First-principles data

Experimentally, Cu3Sn (Cmcm) has a volume of 14.29 Å³/atom (293 K, diffraction).
Task: estimate the rev-vdW-DF2 result for Cu3Sn (space group Pm-3m).
Answer: volume 14.4 Å³/atom